Calculated properties

DFT-LDA predicts that MoCo4Pt [F-43m] (+1% biaxial strain in the (001) plane) has a computed energy gap of 0.00 eV.

HSE06 hybrid DFT gives hexagonal TaFeSb [P6_3mc] a computed lowest direct bandgap of 0.601 eV.

rev-vdW-DF2 predicts that trigonal SrPbZn2O2S2 [P3m1] has a Hill shear modulus of 29.58 GPa, a modulus of elasticity (Hill average) of 77.66 GPa, a single-crystal elastic constant C11 of 112.8 GPa, a single-crystal elastic constant C12 of 53.00 GPa and a single-crystal elastic constant C13 of 49.07 GPa.

DFT-LDA predicts that orthorhombic YCl3 [Pmmn] has a cell volume per atom of 24.9 Å^3/atom. Experiment gives YCl3 (C2/m) a volume of 31.05 Å³/atom (diffraction).

GGA-PBEsol predicts that fergusonite LuNbO4 [C2/c] has a directionally averaged hole effective mass (harmonic mean) of 1.755 mₑ.

DFT-LDA predicts that trigonal ordered Ba0.5Ca0.5CuAs [P-3m1] has a DOS within ~0.2 eV of EF of 0.148 states/eV per atom.

HSE06 hybrid DFT gives Cr2Ir [Fd-3m] a cell volume per atom of 12.0 Å^3/atom.

HSE06@PBE predicts that trigonal Ca2AsI [P3m1] (sheared by +3.38% between the [0001] and [1-100] axes) has a computed energy gap of 2.77 eV.

GGA-PBEsol predicts that trigonal PbCdS2 [P3m1] has a cell volume per atom of 29.1 Å^3/atom.

HISS predicts that hexagonal Mn2C [P6_3/mmc] (in the unit cell of Mn2N) has a DOS within ~0.2 eV of EF of 0.352 states/eV per atom, a Hill shear modulus of 197.1 GPa, a modulus of elasticity (Hill average) of 482.4 GPa, a single-crystal elastic constant C11 of 510.5 GPa, a single-crystal elastic constant C12 of 161.1 GPa and a single-crystal elastic constant C13 of 134.2 GPa.

r2SCAN meta-GGA gives σ-Ta2Al ((110) biaxial strain, ε = +1.2%) a length of lattice vector a of 9.925 Å, a c lattice constant of 5.258 Å, a crystal density of 12.47 g cm⁻³, an average nearest-neighbor distance ⟨dNN⟩ of 2.671 Å, a shortest center-to-vertex distance in the Ta coordination polyhedron of 2.611 Å and a d_max from Ta to its first coordination shell of 3.352 Å. As measured, unstrained Ta2Al (Nb2Al type, P42/mnm) has a = 9.828, c = 5.232 Å. As measured, unstrained Ta2Al (P42/mnm) has a density of 12.774 g/cm³ (X-ray).

r2SCAN+D3(BJ) predicts that orthorhombic TaS2 [Fmm2] (in the unit cell of TaSe2) has an average nearest-neighbor distance ⟨dNN⟩ of 2.500 Å and an average distance from the S site to its 3 nearest neighbors of 2.504 Å.